LaOBr in P4/nmm
functional: HSE06 hybrid DFT
calculated minimum direct band gap: 5.49 eV
measured: optical gap = 5.35 eV (powder, diffuse reflectance edge)